Calculated properties

HfTa<sub>2</sub>C<sub>3</sub> in P-3m1 was studied in MACE-MPA-0 (machine-learned potential), where its V/N equals 11.5 Å³/atom.
Within PBEsol, TiV2Fe3 in P-3m1 is found to have a V/N of 11.7 Å³/atom.
Within MACE-MPA-0 (machine-learned potential), orthorhombic ZnGeN<sub>2</sub> is found to have a V/N of 11.8 Å³/atom. In the lab, ZnGeN2 (Pna21) shows a volume of 11.40 Å³/atom (diffraction).
Cs<sub>2</sub>O<sub>6</sub>BrCl in Cm was studied in MACE-MPA-0 (machine-learned potential), where its V/N equals 22.3 Å³/atom.
Within PBEsol, HfZrCoNi<sub>3</sub>Si<sub>4</sub> in P2 is found to have a V/N of 13.3 Å³/atom.
TaS<sub>2</sub> in R-3m was studied in r2SCAN+rVV10, where its V/N equals 19.7 Å³/atom. Experiment gives TaS2 (Fmm2) a volume of 35.06 Å³/atom (diffraction).
Within PBEsol, MnFe in P4/mmm (remark: doubtful) is found to have a V/N of 10.2 Å³/atom.
Cd<sub>4</sub>TeSe<sub>3</sub> in P-43m was studied in PET-MAD-S 1.6+D3(BJ) (machine-learned potential), where its V/N equals 29.9 Å³/atom.